[r2SCAN+rVV10] Ge7S2Te5 (Cm), As substituting for Te (site 3 of 5), 1 in 15: ΔE_sub = 0.59 eV
[r2SCAN+rVV10] NiBi2PtO6 (nickel bismuth platinum oxide) (R3), neutral O vacancy (VO) (2-fold site), 30-atom host supercell: total spin magnetic moment of the cell = 6 μ_B, largest local spin magnetic moment μ_spin = 1.633 μ_B
[DFT-LDA] intermetallic Pd2In3 (P-3m1), substitutional Sb impurity at the In site (SbIn) (11-fold site), site fraction 1/18 (remark: doubtful): DOS near EF (about ±0.4 eV) = 0.318 states/eV per atom
[HSE] Zr6Zn5In (Immm): theoretical VBM–CBM gap = 0.00 eV
[GGA-PBEsol] MnCuGa (P63/mmc): formation energy from the elements = -0.07 eV/atom
[HSE] beta-NaFeO2-type zinc germanium nitride, substitutional Nb impurity at the Zn site (NbZn), site fraction 1/8 (remark: doubtful: the moment doesn't fit the electron count, so bands are partly filled on this k-mesh): theoretical largest spacing between adjacent energy levels near the Fermi level = 3.007 eV, theoretical gap between the highest occupied and lowest unoccupied levels = 0.000 eV, total spin magnetic moment of the cell = 1.25 μ_B, largest local spin magnetic moment μ_spin = 0.705 μ_B [measured: undoped ZnGeN2 (Pna21): band gap = 3.2 eV (powder, diffuse reflectance at room temperature)]
[r²SCAN] intermetallic Pd5Al2(0 0 1) surface (C2/c), slab thickness = 10.7 Å: E_vac − EF = 4.57 eV
[GGA-PBEsol] LiCdInSe3 (lithium cadmium indium selenide) (Cm), (0 1 0) facet, slab thickness = 8.4 Å: electron affinity χ = 4.15 eV
[HSE] Y6SiTe3S2 (C2/m), (100) surface, 10.0 Å film: E_vac − EF = 2.87 eV
[HSE] PtNiCu6 (C2/m), (010) surface, 5.5 Å film: theoretical VBM–CBM gap = 0.00 eV
[r²SCAN] intermetallic V3Ru2Fe2, (0001) film, film thickness ~12 Å, plane indexed on the ordered lattice, Cu replacing the outermost Fe atoms (remark: doubtful: the cells may be in different spin or electronic states, so their differences needn't come from the stated change): magnetic moment per atom = 0.28 μB per atom
[PET-MAD-S 1.6 (machine-learned potential)] Sr2NH (strontium nitride hydride) (R-3m): average volume per atom = 19.8 Å^3/atom
[r²SCAN] seligmannite PbCuAsS3, neutral H at an interstitial site (H_i), 24-atom host supercell: maximum host-atom displacement Δr_max = 0.464 angstrom
[HSE] intermetallic Ca2Al3(1 0 0) surface (Fdd2), slab thickness = 5.1 Å: theoretical VBM–CBM gap = 0.00 eV
[PET-OMat-S (machine-learned potential)] CdNiF4 (cadmium nickel fluoride) (Cmmm) (remark: without LO-TO splitting): maximum zone-center phonon frequency (no LO-TO splitting) = 476 cm⁻¹
[MS1] TiMo5Pt2 (P-4m2), neutral Ti vacancy, 32-atom cell, from the pure elements (remark: doubtful: it includes the strain energy of another functional's geometry): formation energy E_f = 3.60 eV
[HSE] LiAuHg4In2S8 (Pm): formation energy from the elements = -0.49 eV/atom
[SOGGA] La2Ir2Pt2P3 (I-4m2), (100) surface, 8.2 Å film (remark: doubtful: it includes the strain energy of another functional's geometry): surface energy γ = 1.75 J m-2
[HSE] β-selenium(IV) oxide (Pmc2_1): theoretical largest spacing between adjacent energy levels near the Fermi level = 5.198 eV, theoretical gap between the highest occupied and lowest unoccupied levels = 5.198 eV
[DFT-LDA] Co2Hf3Ge4 (cobalt hafnium germanide) (C2/m), (0 1 0) facet, slab thickness = 4.0 Å (remark: doubtful: it includes the strain energy of another functional's geometry): surface energy γ = 1.88 J m-2
[HSE] HgZnS2 (mercury zinc sulfide) (Pmc2_1): average volume per atom = 22.8 Å^3/atom
[MS-PBEl] Mg3Y3CuGe2 (magnesium yttrium copper germanide) (P-62m), (10-10) facet, slab thickness = 18.6 Å: E_vac − EF = 2.90 eV
[HSE] Sc6Te3SeS2(0 1 0) surface (C2/m), slab thickness = 11.6 Å: E_vac − EF = 3.00 eV
[HISS+SOC] Sr2V2O7 (strontium pyrovanadate) (C2/m), (1 1 0) facet, slab thickness = 5.9 Å: electron affinity χ = 2.14 eV